{"formula": "anti-Ruddlesden–Popper Ca₄Bi₂O", "xc": "HSE06", "average volume per atom [Å^3/atom]": 26.6}
{"formula": "Cs₂KAsF₆", "sg": "No. 225", "xc": "vdW-DF3-opt1", "average volume per atom [Å^3/atom]": 19.2}
{"formula": "Ba₄N₂HCl", "sg": "No. 166", "xc": "PET-OMAD-S (machine-learned potential)", "average volume per atom [Å^3/atom]": 25.0}
{"formula": "Ba₂SrY₃Ag₃Sn₃", "sg": "No. 44", "case": "+2% biaxial strain parallel to (100)", "xc": "PBEsol", "average volume per atom [Å^3/atom]": 28.8}
{"formula": "Pb₂H₃I", "sg": "No. 164", "xc": "PET-OMat-S (machine-learned potential)", "average volume per atom [Å^3/atom]": 19.4}
{"formula": "AgPdAu2In", "sg": "P3m1", "xc": "PET-OMat-S (machine-learned potential)", "average volume per atom [Å^3/atom]": 20.1}
{"formula": "LaNi₃PtAl₆", "sg": "No. 38", "xc": "r²SCAN", "average volume per atom [Å^3/atom]": 15.5}
{"formula": "Hf2TiMo9", "sg": "Immm", "xc": "SevenNet-l3i5 (machine-learned potential)", "average volume per atom [Å^3/atom]": 16.6}
{"formula": "Ni₂AgCu₅", "sg": "No. 12", "case": "-2% biaxial strain parallel to (010)", "xc": "r²SCAN", "average volume per atom [Å^3/atom]": 11.7}
{"formula": "ZnTe (zinc telluride)", "sg": "No. 181", "xc": "Stillinger-Weber (force field)", "remark": "doubtful: it relaxed to a cell whose proportions differ from the given one's by over 8%", "average volume per atom [Å^3/atom]": 26.8, "experimental value": "ZnTe (F-43m): volume 28.08 Å³/atom (diffraction)"}
{"formula": "Tl₄Se₅Te", "sg": "No. 87", "xc": "PBEsol", "average volume per atom [Å^3/atom]": 26.7}
{"formula": "SbSe", "sg": "No. 44", "xc": "rev-vdW-DF2", "average volume per atom [Å^3/atom]": 28.9}
{"formula": "Nb₄Ni", "sg": "No. 69", "xc": "SOGGA", "average volume per atom [Å^3/atom]": 15.9}
{"formula": "Sc₂RuAlO₆", "sg": "No. 148", "xc": "r²SCAN", "average volume per atom [Å^3/atom]": 10.6}
{"formula": "Ti₆Co₅Ir", "sg": "No. 71", "xc": "r²SCAN", "average volume per atom [Å^3/atom]": 13.7}
{"formula": "YNi₇Al₄", "sg": "No. 6", "xc": "PBEsol", "average volume per atom [Å^3/atom]": 12.9}
{"formula": "HfTiO₄ (hafnium titanate)", "sg": "No. 65", "xc": "PET-OMat-S (machine-learned potential)", "average volume per atom [Å^3/atom]": 11.7}
{"formula": "thortveitite-type scandium pyrosilicate", "xc": "rigid-ion Morse (force field)", "average volume per atom [Å^3/atom]": 11.7, "experimental value": "volume 11.47 Å³/atom (diffraction)"}
{"formula": "BaTiO₃ (barium metatitanate)", "sg": "No. 11", "xc": "PET-OMAD-S (machine-learned potential)", "average volume per atom [Å^3/atom]": 18.9, "experimental value": "BaTiO3 (R3m): volume 12.84 Å³/atom (diffraction)"}
{"formula": "ScAg5As", "sg": "P4/mmm", "xc": "PBEsol", "average volume per atom [Å^3/atom]": 18.6}
{"formula": "W₅Mo₇", "sg": "No. 10", "case": "-1% biaxial strain parallel to (001)", "xc": "r²SCAN", "average volume per atom [Å^3/atom]": 15.6}
{"formula": "CdIn₇", "sg": "No. 225", "xc": "GAM", "average volume per atom [Å^3/atom]": 27.0}
{"formula": "Pb₂ZrO₂Se₂", "sg": "No. 139", "xc": "HSE06", "average volume per atom [Å^3/atom]": 20.4}
{"formula": "TiMnCoGa", "sg": "F-43m", "case": "-2.4% biaxial strain in the (001) plane", "xc": "MACE-MPA-0 (machine-learned potential)", "average volume per atom [Å^3/atom]": 12.5}
{"formula": "Fe₂Ru₉Pd", "sg": "No. 123", "xc": "PBEsol", "average volume per atom [Å^3/atom]": 13.0}
{"formula": "C₃H₅N₉", "sg": "No. 2", "case": "+1.5% biaxial strain parallel to (001)", "xc": "rVV10", "average volume per atom [Å^3/atom]": 9.8, "experimental value": "unstrained C3H5N9 (P-1): volume 9.92 Å³/atom (150 K, diffraction)"}
{"formula": "LaCoH₅", "sg": "No. 71", "case": "pressurized to 6 GPa", "xc": "PET-OMat-S (machine-learned potential)", "average volume per atom [Å^3/atom]": 8.3}
{"formula": "Ti₁₂CO₃N₂", "sg": "No. 35", "xc": "MACE-MPA-0 (machine-learned potential)", "average volume per atom [Å^3/atom]": 12.4}
{"formula": "Ga", "sg": "Fm-3m", "xc": "WC", "average volume per atom [Å^3/atom]": 17.9, "experimental value": "Ga (Cmcm): volume 18.68 Å³/atom (257 K, diffraction)"}
{"formula": "Hf₂TaVCr₈", "sg": "No. 115", "xc": "AM05", "average volume per atom [Å^3/atom]": 13.4}
{"formula": "TiPt₅P", "sg": "No. 123", "xc": "OFR2", "average volume per atom [Å^3/atom]": 15.1}
{"formula": "Ti₂PtAl₃", "sg": "No. 166", "xc": "MACE-MPA-0 (machine-learned potential)", "average volume per atom [Å^3/atom]": 15.5}